With DFT-PBEsol, we obtain for BeK4P2 (R-3m, rhombohedral) (remark: doubtful) a static εr of 8.5.
With DFT-PBEsol, we obtain for Cd2MgBa3O6 (C2, monoclinic) a static εr of 17.0.
Calculations on Co2NbTaSi2 (P-4m2, tetragonal) ((001)-plane biaxial strain: -0.75%) with DFT-PBEsol (remark: doubtful) yield a static εr of 30.9.
With DFT-PBEsol, we obtain for Sc2TiSnO7 (Cm) a static εr of 12.3.
With DFT-PBEsol, we obtain for Sc2Na2SeTe3 (C2, monoclinic) a static εr of 11.0.
With DFT-r2SCAN, we obtain for cubic spinel Ge3N4 (uniaxial strain ε = +3% along [111]) a static εr of 15.5. Experimentally, Ge3N4 (amorphous) has a static permittivity of 8 (film, vapor deposited, average over growth temperatures).
Calculations on Be8SeO7 (P3m1, trigonal) with DFT-PBEsol yield a static εr of 9.2.
With DFT-PBEsol, we obtain for cubic perovskite SrSiO3 (at a pressure of 10 GPa) a static εr of 16.0. When SrSiO3 (C2/c) at ambient pressure is measured, the static permittivity is 7 (approximate value).
Calculations on AlInLi2S4 (I-4, tetragonal) with r2SCAN+D3(BJ) yield a static εr of 7.0.
With DFT-PBEsol, we obtain for SnZnNa2Se2S2 (C2, monoclinic) (remark: doubtful) a static εr of 8.2.
With r2SCAN+D4, we obtain for CaSrRbO6I (R3, rhombohedral) (at a pressure of 10 GPa) a static εr of 8.8.
With DFT-r2SCAN, we obtain for Rb2PdF2Br2 (Pmm2) a static εr of 5.4.
Calculations on SrPbC4N4S4 (C2) with DFT-PBEsol yield a static εr of 14.7.
Calculations on InAlK2O4 (P2/m, monoclinic) with DFT-PBEsol yield a static εr of 12.5.
With DFT-PBEsol, we obtain for PdZrBa2O6 (Fm-3m, cubic) (remark: doubtful) a static εr of 23.6.
With DFT-r2SCAN, we obtain for Ruddlesden-Popper TiSr2O4 (strained +4.5% in shear between [100] and [001]) a static εr of 59.5. As measured, unstrained TiSr2O4 (Ruddlesden-Popper n=1, I4/mmm) has a static permittivity of 37.4 (ceramic, 300 K, dielectric measurement).